Simulation summary

AgCrSe2 (P63mc) by DFT-r2SCAN (remark: the magnetic order is undecided) => largest site-resolved magnetic moment 2.93 μB, magnetization 0.41 T, energy of the lowest non-ferromagnetic order relative to the ferromagnetic state 0.0 meV per magnetic atom [experimental value: AgCrSe2 (R3m): ordered moment = 2.55 μB (for Cr, powder neutron diffraction); AgCrSe2 (hexagonal delafossite-type, polar R3m): saturation moment per atom = 0.7 μB (single crystal, in a saturating field, pulsed-field magnetization)]
Ag2Fe2Cr3O13 (C2, monoclinic) by r2SCAN+rVV10 => largest site-resolved magnetic moment 3.50 μB, magnetization 0.00 T, energy of the lowest non-ferromagnetic order relative to the ferromagnetic state -253 meV per magnetic atom
LaFeO4 (I41/amd, tetragonal) by DFT-r2SCAN => largest site-resolved magnetic moment 2.07 μB, magnetization 0.00 T, energy of the lowest non-ferromagnetic order relative to the ferromagnetic state -1 meV per magnetic atom
AgPdF3 (Pnma, orthorhombic) by DFT-r2SCAN => largest site-resolved magnetic moment 1.30 μB, magnetization 0.00 T, energy of the lowest non-ferromagnetic order relative to the ferromagnetic state -179 meV per magnetic atom
Mn5O6 (C2/m, monoclinic) by r2SCAN+U => largest site-resolved magnetic moment 4.21 μB, magnetization 0.46 T, energy of the lowest non-ferromagnetic order relative to the ferromagnetic state -53 meV per magnetic atom
Mn3Fe2Se6 (Pmm2, orthorhombic) by DFT-r2SCAN => largest site-resolved magnetic moment 4.22 μB, magnetization 0.00 T, energy of the lowest non-ferromagnetic order relative to the ferromagnetic state -286 meV per magnetic atom
LiCrF5 (P21/c, monoclinic) by r2SCAN+U (remark: the magnetic order is undecided) => largest site-resolved magnetic moment 1.59 μB, magnetization 0.31 T, energy of the lowest non-ferromagnetic order relative to the ferromagnetic state -0.1 meV per magnetic atom
KFe2S3 (Cmcm) by DFT-r2SCAN => largest site-resolved magnetic moment 3.07 μB, magnetization 0.00 T
BiCrO3 (R-3) by r2SCAN+U => largest site-resolved magnetic moment 2.41 μB, magnetization 0.00 T, energy of the lowest non-ferromagnetic order relative to the ferromagnetic state -12 meV per magnetic atom [experimental value: BiCrO3 (C2/c): saturation moment per atom = 0.01 μB (in a saturating field, approximate weak net moment of antiferromagnet, below 120 K); BiCrO3 (monoclinic distorted perovskite, C2/c): ordered moment = 2.55 μB (powder, for Cr, neutron diffraction)]
TlMn3Te4 (P63/mmc, hexagonal) by DFT-r2SCAN => largest site-resolved magnetic moment 4.34 μB, magnetization 0.23 T, magnitude of the spin polarization at the Fermi level 68 %, energy of the lowest non-ferromagnetic order relative to the ferromagnetic state -22 meV per magnetic atom
Cs3MnO4 (P21/m, monoclinic) by r2SCAN+U (remark: the magnetic order is undecided) => largest site-resolved magnetic moment 1.56 μB, magnetization 0.00 T, energy of the lowest non-ferromagnetic order relative to the ferromagnetic state 0.0 meV per magnetic atom
Mg3V2O6 (C2/m) by r2SCAN+rVV10 => largest site-resolved magnetic moment 1.45 μB, magnetization 0.00 T, energy of the lowest non-ferromagnetic order relative to the ferromagnetic state -31.1 meV per magnetic atom